DFT results

According to SevenNet-0 (machine-learned potential), Mo3Rh in Pm-3n has a volume of 15.5 Å³ per atom. According to r²SCAN, orthorhombic Ba3Ga2Ge2 in Immm, No. 71 has a volume of 31.2 Å³ per atom. At the HSE06 level, Fe2P-type Pd2Ge shows a volume of 14.9 Å³ per atom. According to PBEsol, rhombohedral IrPd3As8 in R-3, No. 148 has a volume of 17.7 Å³ per atom. According to r²SCAN+D3(BJ)-ATM, Pd4AuSn in C2/m has a volume of 15.9 Å³ per atom. According to PBEsol, orthorhombic MgNiSi in Pnma, No. 62 has a volume of 14.0 Å³ per atom. At the LDA level, rhombohedral NpRh3 in R-3m, No. 166 shows a volume of 15.2 Å³ per atom. As measured, NpRh3 (Pm-3m) has a volume of 16.41 Å³/atom (diffraction). According to r²SCAN, tetragonal Ir12Sn3Ge in P-42m, No. 111 has a volume of 15.4 Å³ per atom. At the PET-OMAD-S (machine-learned potential) level, orthorhombic Na2CdBrCl3 in Amm2, No. 38 shows a volume of 25.6 Å³ per atom. According to vdW-DF-cx, orthorhombic Mg2InPN4 in Pmn21, No. 31 has a volume of 12.3 Å³ per atom. At the PET-OMat-S (machine-learned potential) level, BaSr3Ir8Cu2Sb6 in Fmm2 shows a volume of 21.6 Å³ per atom. According to r²SCAN, α-TiPd has a volume of 15.5 Å³ per atom. Experimentally, TiPd (Pm-3m) has a volume of 16.08 Å³/atom (diffraction).